WSeTe (Pm) ((001) in-plane biaxial strain of +1%) was studied in PBE+D3(BJ), where its volume per atom equals 23.0 A^3/atom.
Ta$_{3}$VO$_{8}$ (P2/m) ((001) in-plane biaxial strain of -1%) was studied in CHGNet 0.3.0 (machine-learned potential), where its volume per atom equals 12.1 A^3/atom.
SnGe$_{3}$ (R3m) (+2% [0001] uniaxial strain) was studied in DFT (PBE), where its volume per atom equals 27.6 A^3/atom.
Within PET-OMat-S (machine-learned potential), Fe$_{2}$CoPd (R3m) is found to have a volume per atom of 12.7 A^3/atom.
K$_{2}$SrNiN$_{6}$O$_{12}$ (Fm$\bar{3}$) (under 1.5 GPa) was studied in MACE-MPA-0 (machine-learned potential), where its volume per atom equals 13.4 A^3/atom. Experimentally, K2SrNiN6O12 (Fm-3) at ambient pressure has a volume of 13.18 Å³/atom (diffraction).
Within SevenNet-0+D3(BJ) (machine-learned potential), BaInAs (P3m1) is found to have a volume per atom of 31.9 A^3/atom.
Within DFT (PBEsol), Co$_{2}$As (P4/nmm) is found to have a volume per atom of 11.8 A^3/atom. Experiment gives Co2As (P-62m) a volume of 12.40 Å³/atom (diffraction).
ScNbO$_{4}$ (P$\bar{4}$m2) was studied in DFT (PBEsol), where its volume per atom equals 10.4 A^3/atom.
zinc-blende NbN was studied in DFT-LDA, where its volume per atom equals 12.8 A^3/atom. When NbN (Fm-3m) is measured, the volume is 10.57 Å³/atom (diffraction).
Sn$_{2}$S$_{2}$SeTe (P3m1) was studied in PBE+D3, where its volume per atom equals 26.3 A^3/atom.
Within DFT (PBEsol), Ru$_{3}$CoAl$_{6}$ (P3m1) (+0.5% [1$\bar{1}$00] uniaxial strain) is found to have a volume per atom of 14.8 A^3/atom.
B1 Fe4 Tb1 (P6/mmm, #191) was studied in DFT (PBE), where its volume per atom equals 13.0 A^3/atom.